DFT results

tetragonal Na2Bi2O2SSe (P4mm), -1.5% uniaxial strain along [001] | DD-RSH-CAM | calculated smallest direct gap: 2.304 eV
HgGaCl (P3m1) | DFT-LDA | calculated smallest direct gap: 1.649 eV
rhombohedral Pb3SnO6 (lead tin oxide) (R-3), at 3 GPa | PBEsol0 | calculated smallest direct gap: 3.611 eV
InB3N4 (P-43m) | HSE06 hybrid DFT | calculated smallest direct gap: 4.639 eV
monoclinic silver plumbite (C2/c), -2.4% biaxial strain in the (010) plane | DD-PBE0 | calculated smallest direct gap: 2.563 eV
AgCu3O2 (P2), on the lattice of InCu3O2 | HSE12 | calculated smallest direct gap: 1.973 eV
zinc-blende boron phosphide, +2% uniaxial strain along [110], other dimensions held | optPBE-vdW | calculated smallest direct gap: 3.244 eV; vs experimental value: BP (F-43m): smallest direct gap 4.25 eV (film, photo- and electroreflectance)
rhombohedral NaYSe2 (sodium yttrium selenide) (R-3m), on the lattice of NaInSe2 | HSE06@PBE | calculated smallest direct gap: 3.528 eV
LiIrSe2 (R-3m), on the lattice of LiIrS2 | r2SCAN+D3(BJ) | calculated smallest direct gap: 1.159 eV
cubic K3TeH (Pm-3m) | HSE06 hybrid DFT | calculated smallest direct gap: 3.960 eV
MgZn2SeTe2 (P3m1), +3.6% uniaxial strain along [0001], other dimensions held | SCAN0 | calculated smallest direct gap: 2.171 eV
orthorhombic AgGaSSe (I212121) | HSE06 hybrid DFT | calculated smallest direct gap: 1.864 eV; vs experimental value: AgGaSSe (alloy, I-42d): band gap 2.33 eV (nanostructure, UV-vis absorption edge extrapolation)
AgPbBr3 (Pm), +2.4% biaxial strain in the (001) plane, other dimensions held | HSE06 hybrid DFT | calculated smallest direct gap: 3.361 eV
hexagonal MgCd2Se3 (magnesium cadmium selenide) (P63mc) | HSE06 hybrid DFT | calculated smallest direct gap: 2.045 eV
SO2 (P21), at 1.5 GPa | LAK | calculated smallest direct gap: 3.416 eV
monoclinic Sr2HgO2Cl2 (C2/m), +0.5% biaxial strain in the (001) plane | HSE06 hybrid DFT | calculated smallest direct gap: 5.339 eV
orthorhombic GaAl2As3 (gallium aluminum arsenide) (C222), on the lattice of GaAl2P3 | r2SCAN meta-GGA | calculated smallest direct gap: 1.632 eV
cubic Be3ZnSe4 (beryllium zinc selenide) (P-43m), +1.5% biaxial strain in the (110) plane | M05-2X | calculated smallest direct gap: 5.609 eV
tetragonal SnSiO4 (I-4), -2.4% uniaxial strain along [100] | N12 | calculated smallest direct gap: 3.770 eV
cubic LiCaCoH6 (lithium calcium cobalt hydride) (F-43m), -1% biaxial strain in the (110) plane | HSE06 hybrid DFT | calculated smallest direct gap: 4.507 eV
rhombohedral calcium zirconate (R-3c), on the lattice of SrZrO3 | r2SCAN+D3(BJ) | calculated smallest direct gap: 4.224 eV
hexagonal CaCdPH (P63mc) | evGW0@PBEsol | calculated smallest direct gap: 2.398 eV
rhombohedral Be2Mg2Se3Te (R3m), +2% uniaxial strain along [1-100] | r2SCAN+SOC | calculated smallest direct gap: 1.474 eV
KLiWO4 (I-4) | GW (G₀W₀@r2SCAN) | calculated smallest direct gap: 7.459 eV